Simulation summary

Formula	Symmetry	Functional	Result	measured
bismuth aluminum oxide (BiAlO$_{3}$)	P2$_{1}$/c	r²SCAN shifted to the HSE06 gap	long-wavelength index of refraction 2.04; high-frequency relative permittivity 4.17; real refractive index (589 nm) 2.10; long-wavelength birefringence 0.095; birefringence value (Δn) at λ = 589 nm 0.107; V-number 26	-
barium molybdenum oxide (Ba$_{2}$MoO$_{5}$)	I4mm	r²SCAN shifted to the HSE06 gap	long-wavelength index of refraction 1.94; high-frequency relative permittivity 3.77; real refractive index (589 nm) 1.99; long-wavelength birefringence 0.068; birefringence value (Δn) at λ = 589 nm 0.083; V-number 29	-
HgNaIF$_{2}$	P2$_{1}$/m	r²SCAN+rVV10 shifted to the HSE06 gap	long-wavelength index of refraction 1.93; high-frequency relative permittivity 3.72; real refractive index (589 nm) 2.01; long-wavelength birefringence 0.307; birefringence value (Δn) at λ = 589 nm 0.359; V-number 14	-
Ba2LuCu3O6	P4/mmm	r²SCAN shifted to the HSE06 gap	long-wavelength index of refraction 2.19; high-frequency relative permittivity 4.79; real refractive index (589 nm) 2.31; long-wavelength birefringence 0.327; birefringence value (Δn) at λ = 589 nm 0.434; photon energy at which the direct absorption coefficient reaches 1 μm⁻¹ 3.12 eV	-
RaSbO$_{2}$Br	Cmcm	r²SCAN shifted to the HSE06 gap	long-wavelength index of refraction 1.96; high-frequency relative permittivity 3.86; real refractive index (589 nm) 2.01; long-wavelength birefringence 0.110; birefringence value (Δn) at λ = 589 nm 0.118; V-number 27	-
NiMgP$_{2}$O$_{7}$	P$\bar{1}$	r²SCAN+U shifted to the HSE06 gap	long-wavelength index of refraction 1.66; high-frequency relative permittivity 2.76; real refractive index (589 nm) 1.68; long-wavelength birefringence 0.037; birefringence value (Δn) at λ = 589 nm 0.040; V-number 67	-
SrMgSF2	P4mm	r²SCAN shifted to the HSE06 gap	long-wavelength index of refraction 1.77; high-frequency relative permittivity 3.14; real refractive index (589 nm) 1.81; long-wavelength birefringence 0.047; birefringence value (Δn) at λ = 589 nm 0.054; V-number 32	-
tungsten selenide (WSe$_{2}$)	P6$_{3}$mc	r²SCAN+rVV10 shifted to the HSE06 gap	long-wavelength index of refraction 3.43; high-frequency relative permittivity 11.7; real refractive index (589 nm) 4.18; long-wavelength birefringence 0.683; birefringence value (Δn) at λ = 589 nm 1.420; photon energy at which the direct absorption coefficient reaches 1 μm⁻¹ 1.98 eV	WSe2 (P63/mmc): refractive index 4.5 (at 589 nm, only one index listed); WSe2 (layered, uniaxial, P63/mmc): size of the birefringence 1.34 (at 1550 nm, optically negative, spectroscopic ellipsometry)
rubidium silver zirconium selenide (RbAgZrSe$_{3}$)	P2$_{1}$/m	r²SCAN+rVV10 shifted to the HSE06 gap	long-wavelength index of refraction 2.66; high-frequency relative permittivity 7.10; real refractive index (589 nm) 3.17; long-wavelength birefringence 0.287; birefringence value (Δn) at λ = 589 nm 0.741; photon energy at which the direct absorption coefficient reaches 1 μm⁻¹ 1.61 eV	-
TiGd$_{4}$O$_{4}$Se$_{4}$	C2/m	r²SCAN shifted to the HSE06 gap	long-wavelength index of refraction 2.66; high-frequency relative permittivity 7.09; real refractive index (589 nm) 2.36; long-wavelength birefringence 0.525; birefringence value (Δn) at λ = 589 nm 0.656; photon energy at which the direct absorption coefficient reaches 1 μm⁻¹ 1.41 eV	-
LiZnCrF6	P-31c	r²SCAN+U shifted to the HSE06 gap	long-wavelength index of refraction 1.54; high-frequency relative permittivity 2.36; real refractive index (589 nm) 1.55; long-wavelength birefringence 0.016; birefringence value (Δn) at λ = 589 nm 0.017; V-number 69	-
MoW$_{2}$Te$_{2}$Se$_{4}$	P3m1	r²SCAN+rVV10 shifted to the HSE06 gap	long-wavelength index of refraction 3.59; high-frequency relative permittivity 12.9; real refractive index (589 nm) 4.07; long-wavelength birefringence 0.798; birefringence value (Δn) at λ = 589 nm 1.034; photon energy at which the direct absorption coefficient reaches 1 μm⁻¹ 1.65 eV	-
potassium sodium iron chloride (K$_{3}$NaFeCl$_{6}$)	C2/m	r²SCAN+U+rVV10 shifted to the HSE06 gap	long-wavelength index of refraction 1.61; high-frequency relative permittivity 2.58; real refractive index (589 nm) 1.63; long-wavelength birefringence 0.007; birefringence value (Δn) at λ = 589 nm 0.008; V-number 41	K3NaFeCl6 (rinneite, R-3c): size of the birefringence 0.001 (single crystal, at 589 nm); K3NaFeCl6 (rinneite): refractive index 1.589 (at 589 nm, single listed index)
Bi$_{2}$Se$_{2}$Cl$_{7}$	P4/n	r²SCAN+rVV10 shifted to the HSE06 gap	long-wavelength index of refraction 2.40; high-frequency relative permittivity 5.75; real refractive index (589 nm) 2.87; long-wavelength birefringence 0.406; birefringence value (Δn) at λ = 589 nm 0.897; photon energy at which the direct absorption coefficient reaches 1 μm⁻¹ 2.25 eV	-
Na2BiInCl6	R3	r²SCAN+rVV10 shifted to the HSE06 gap	long-wavelength index of refraction 1.94; high-frequency relative permittivity 3.75; real refractive index (589 nm) 2.02; long-wavelength birefringence 0.003; birefringence value (Δn) at λ = 589 nm 0.001; V-number 15	-
lithium palladium fluoride (LiPdF$_{3}$)	Immm	r²SCAN shifted to the HSE06 gap	long-wavelength index of refraction 1.68; high-frequency relative permittivity 2.82; real refractive index (589 nm) 1.71; long-wavelength birefringence 0.086; birefringence value (Δn) at λ = 589 nm 0.088; photon energy at which the direct absorption coefficient reaches 1 μm⁻¹ 3.97 eV	-